{"formula": "GaAlAsSb", "sg": "Pmm2", "xc": "PBE", "cell parameter a [Å]": 4.230, "unit-cell parameter b [Å]": 4.238, "cell length c [Å]": 5.986, "D_calc [g/cm^3]": 4.541, "⟨dNN⟩ [Å]": 2.559}
{"formula": "Co₂AgAl₃", "sg": "Cm", "xc": "SevenNet-0 (machine-learned potential)", "remark": "without LO-TO splitting", "highest-frequency Γ mode without LO–TO splitting [1/cm]": 379}
{"formula": "L12 Fe₃Ga", "case": "FM ordering", "xc": "PBE", "N(E) within ~0.4 eV of EF [states/eV per atom]": 0.608, "DOS spin polarization near EF [%]": -24.40, "maximum atom-resolved spin moment [Bohr magnetons]": 2.365, "measured": "Fe3Ga (Fm-3m): ordered moment = 2.5 μB (for Fe)"}
{"formula": "MnHfO₂Br₂", "sg": "Pmm2", "case": "+3.6% strain along [010], no Poisson relaxation", "xc": "vdW-DF-C09", "maximum atom-resolved spin moment [Bohr magnetons]": 4.489}
{"formula": "InBN₂", "sg": "P4̄m2", "xc": "SCAN", "lowest optical-branch frequency at the BZ center (negative for an imaginary mode) [1/cm]": 307.6}
{"formula": "tungsten trioxide", "sg": "Pm3̄m", "case": "under biaxial strain of +0.5% in the (001) plane", "xc": "r2SCAN", "remark": "without LO-TO splitting", "highest-frequency Γ mode without LO–TO splitting [1/cm]": 586}
{"formula": "trigonal Te", "sg": "P3121", "xc": "r2SCAN", "calculated smallest direct gap [eV]": 0.529, "measured": "band gap = 0.33 eV (0 K, direct)"}
{"formula": "TiTaNbC₃", "sg": "I4mm", "case": "+1% strain along [110], no Poisson relaxation", "xc": "MACE-MPA-0 (machine-learned potential)", "energy difference ΔE with respect to the unstrained lattice [meV per atom]": 2.212, "applied uniaxial stress (σ > 0 for tension) [GPa]": 6.374}